{"formula": "monoclinic TaNb3As2P2", "sg": "Cm", "case": "uniaxial strain ∥ [100]: +0.8%", "xc": "PET-OMat-S (machine-learned potential)", "volume per atom [Å³ per atom]": 17.0}
{"formula": "orthorhombic Co2PtSi6", "sg": "Immm", "xc": "SevenNet-l3i5 (machine-learned potential)", "volume per atom [Å³ per atom]": 13.7}
{"formula": "cubic AuSn", "sg": "Pm-3m", "experimental value": "AuSn (P63/mmc): volume = 22.35 Å³/atom (diffraction)", "xc": "PBE", "volume per atom [Å³ per atom]": 22.7}
{"formula": "orthorhombic IrAuRuAl", "sg": "Pmmm", "case": "at a pressure of 9 GPa", "xc": "PBEsol", "volume per atom [Å³ per atom]": 13.9}